{"formula": "In4AlGaSe3S3", "sg": "Cm, monoclinic", "xc": "LDA", "remark": "doubtful", "conduction-band effective mass [mₑ]": 0.24}
{"formula": "TaNb2MoCo8", "sg": "R3m", "case": "-2% biaxial strain in the (0001) plane", "xc": "PBEsol", "(0001) out-of-plane strain [%]": 1.468}
{"formula": "CrVO4-type PVO4", "sg": "Cmcm, orthorhombic", "case": "(001) plane strained biaxially by -1.5%", "measured": "unstrained PVO4 (Cmcm): volume 10.65 Å³/atom (diffraction)", "xc": "PBEsol", "atomic volume [Å³/atom]": 10}
{"formula": "CuSe2O5", "sg": "C2/c, monoclinic", "case": "(010) plane strained biaxially by +1.5%", "xc": "rev-vdW-DF2", "remark": "not the ground state", "net spin moment [μ_B/atom]": 0.1}
{"formula": "PdRuCo4Pt2", "sg": "P2/m", "xc": "WC", "D(E) averaged from about 0.2 eV below to about 0.2 eV above E_F [states/eV per atom]": 1.295, "spin polarization around the Fermi energy [%]": -31.79, "largest atomic spin magnetic moment [μB]": 1.878}
{"formula": "MoReTe4", "case": "two-dimensional (2D) nanosheet", "xc": "PBEsol", "work function [eV]": 4.4}
{"formula": "As4P3Br3", "case": "two-dimensional (2D) nanosheet, uniaxially strained by -2.4% along a shortest lattice vector", "xc": "PBE", "remark": "doubtful", "VBM depth below vacuum [eV]": 5.4}
{"formula": "Pt3Ir5Si8", "sg": "Cm", "xc": "PBE", "D(E) averaged from about 0.4 eV below to about 0.4 eV above E_F [states/eV per atom]": 0.181}
{"formula": "Hf2Sn2SeS7", "sg": "P1", "xc": "PBEsol", "atomic volume [Å³/atom]": 20}
{"formula": "rutile TiO2", "case": "(001) plane strained biaxially by -0.75%", "measured": "unstrained TiO2 (rutile, P42/mnm): highest zone-centre phonon 826 cm⁻¹ (Raman-active B2g mode)", "xc": "GFN1-xTB (tight binding)", "remark": "without LO-TO splitting", "highest phonon wavenumber at q = 0 (without LO–TO splitting) [cm⁻¹]": 684}
{"formula": "ordered W0.5Mo0.5S2", "sg": "P-6m2, hexagonal", "case": "(0001) plane strained biaxially by +1.2%", "xc": "PBE+D3(BJ)", "remark": "without LO-TO splitting", "highest phonon wavenumber at q = 0 (without LO–TO splitting) [cm⁻¹]": 462}
{"formula": "WMoO6", "case": "sheet, -2.4% uniaxial strain along a shortest lattice vector", "xc": "HSE06@PBE", "remark": "doubtful", "VBM depth below vacuum [eV]": 9.4}
{"formula": "ordered PdGe0.25Si0.75", "sg": "R3, rhombohedral", "xc": "PET-OMat-S (machine-learned potential)", "enthalpy of formation [eV/atom]": -0.4}
{"formula": "wurtzite MgTe", "sg": "P63mc", "case": "+1.5% biaxial strain in the (10-10) plane", "xc": "PBE", "remark": "without LO-TO splitting", "highest phonon wavenumber at q = 0 (without LO–TO splitting) [cm⁻¹]": 251}
{"formula": "Al4PAs2Sb", "sg": "R3m", "xc": "r2SCAN", "remark": "without LO-TO splitting", "highest phonon wavenumber at q = 0 (without LO–TO splitting) [cm⁻¹]": 432}
{"formula": "W3Ge2Si4", "sg": "Fmm2", "case": "+1.6% biaxial strain in the (010) plane", "xc": "TPSS", "remark": "doubtful", "D(E) averaged from about 0.2 eV below to about 0.2 eV above E_F [states/eV per atom]": 0.139}
{"formula": "InGa2Al3N6", "sg": "Cm", "case": "-1.5% uniaxial strain along [100]", "xc": "PBEsol", "longest Ga bond length in the first coordination shell [Å]": 1.967, "avg. transverse strain ε_T [%]": 0.393}
{"formula": "PtPd2NiSi4", "sg": "Pm", "case": "+3% uniaxial strain along [010]", "xc": "PBEsol", "atomic volume [Å³/atom]": 14}
{"formula": "NbW", "sg": "Pm-3m", "xc": "rVV10", "remark": "without LO-TO splitting", "highest phonon wavenumber at q = 0 (without LO–TO splitting) [cm⁻¹]": 229}
{"formula": "Ca3Ag3As2P", "sg": "P-62m, hexagonal", "xc": "PBEsol", "calculated energy gap [eV]": 0.0}
{"formula": "TaNb2N3", "sg": "P-6m2, hexagonal", "xc": "PET-OMat-S (machine-learned potential)", "bulk modulus B [GPa]": 327}
{"formula": "Ag2CaH2Cl2", "sg": "P4/mmm", "xc": "r2SCAN+rVV10", "atomic volume [Å³/atom]": 21}
{"formula": "PbZn4S5", "sg": "I-4m2, tetragonal", "case": "at the lattice parameters of CdZn4S5", "xc": "B3LYP", "calculated smallest direct gap [eV]": 2.998}
{"formula": "paraelectric LiNbO3", "measured": "LiNbO3 (R3c): optical gap 3.72 eV (single crystal, nominally pure, congruent composition (Li-deficient), optical transmission edge)", "xc": "HSE06@PBE", "calculated energy gap [eV]": 4.4}
{"formula": "Mg3ZnO4", "sg": "P4/mmm", "case": "-1.2% uniaxial strain along [001]", "xc": "GW (G0W0 from PBE)", "calculated energy gap [eV]": 4.5}
{"formula": "AlBN2", "sg": "C2/m", "case": "at 1.5 GPa", "xc": "LDA", "calculated energy gap [eV]": 2.8}
{"formula": "Mg2Zn2S3Se", "sg": "Amm2", "case": "-1% biaxial strain in the (100) plane", "xc": "PBE", "lattice parameter a [Å]": 4.009, "unit cell dimension b [Å]": 7.910, "cell length c [Å]": 11.20, "volumetric mass density [g/cm^3]": 3.315, "⟨d_NN⟩ [Å]": 2.402, "shortest S–neighbor distance in the first coordination shell [Å]": 2.366}
{"formula": "SiC", "sg": "P3m1, trigonal", "case": "+3% strain along [0001], no Poisson relaxation", "xc": "PET-OMat-S (machine-learned potential)", "elastic strain energy [meV/atom]": 14.63, "σ (uniaxial, tension positive) [GPa]": 14.52}
{"formula": "CuCd4As3", "sg": "P-6m2", "case": "at 0.5 GPa", "xc": "PET-OMat-S (machine-learned potential)", "atomic volume [Å³/atom]": 23}
{"formula": "NiCdGe8", "sg": "C222, orthorhombic", "xc": "PBEsol", "volumetric mass density [g/cm^3]": 6.925, "⟨d_NN⟩ [Å]": 2.498, "lattice parameter a [Å]": 5.972, "unit cell dimension b [Å]": 10.04, "cell length c [Å]": 6.016, "average distance from the Ge site to the atoms in its nearest-neighbour shell [Å]": 2.471}
{"formula": "ZrVSe2Te2", "sg": "Pm, monoclinic", "case": "+2.25% shear, axes [010] and [001]", "xc": "PBE+D3(BJ)", "net spin moment [μ_B/atom]": 0.2}
{"formula": "Ga4P2AsSb", "sg": "Pmm2", "xc": "PBE", "lattice parameter a [Å]": 4.062, "unit cell dimension b [Å]": 4.063, "cell length c [Å]": 11.48, "volumetric mass density [g/cm^3]": 4.710, "⟨d_NN⟩ [Å]": 2.465}